Calculated properties

NbMoRuCo [Pmmm] | PBEsol | volume: 14.0 Å³/atom
dicopper tin trisulfide (Cu<sub>2</sub>SnS<sub>3</sub>) [No. 9], -1% biaxial strain in the (001) plane | LDA | volume: 18.8 Å³/atom; vs experimental value: unstrained Cu2SnS3 (Cc): volume 20.06 Å³/atom (293 K, diffraction)
rock-salt stannous selenide [No. 225] | PBEsol | volume: 26.2 Å³/atom; vs experimental value: volume 27.27 Å³/atom (diffraction)
ordered InP<sub>0.5</sub>As<sub>0.5</sub> [No. 115] | GFN1-xTB (tight binding) | volume: 27.2 Å³/atom
V<sub>2</sub>SnPbH<sub>2</sub> (vanadium tin lead hydride) [No. 25] | PET-OMat-S (machine-learned potential) | volume: 13.6 Å³/atom
Ba<sub>2</sub>TiSnO<sub>6</sub> (barium titanium tin oxide) [No. 123], -1% biaxial strain in the (001) plane | CHGNet 0.3.0 (machine-learned potential) | volume: 13.8 Å³/atom
GaAl<sub>2</sub>Sb<sub>3</sub> (gallium aluminum antimonide) [No. 119] | MACE-MPA-0 (machine-learned potential) | volume: 29.9 Å³/atom
InAlAsSb [No. 160] | PBEsol | volume: 28.5 Å³/atom
TaWMoP<sub>3</sub> (tantalum tungsten molybdenum phosphide) [No. 156] | PBEsol | volume: 14.6 Å³/atom
cubic perovskite lanthanum scandium oxide | LDA | volume: 12.8 Å³/atom; vs experimental value: LaScO3 (Pnma): volume 13.31 Å³/atom (diffraction)
titanium(IV) oxide (TiO<sub>2</sub>) [No. 152], +1% uniaxial strain along [0001] | GFN1-xTB (tight binding) | volume: 17.0 Å³/atom; vs experimental value: unstrained TiO2 (P42/mnm): volume 10.41 Å³/atom (diffraction)
cubic perovskite SrFeO3 [Pm-3m] | PBEsol | volume: 10.9 Å³/atom
CuGe<sub>2</sub>SnTe<sub>5</sub> [No. 156] | rev-vdW-DF2 | volume: 26.8 Å³/atom
Cd<sub>2</sub>TiGeO<sub>6</sub> [No. 146], -1% biaxial strain in the (0001) plane | SevenNet-0 (machine-learned potential) | volume: 12.0 Å³/atom
In<sub>2</sub>Ga<sub>2</sub>Se<sub>3</sub>Te [No. 156], -1.5% biaxial strain in the (0001) plane | PBE+D3(BJ) | volume: 27.5 Å³/atom
Rh [Fm-3m] | PBEsol | volume: 13.6 Å³/atom; vs experimental value: volume 13.75 Å³/atom (diffraction)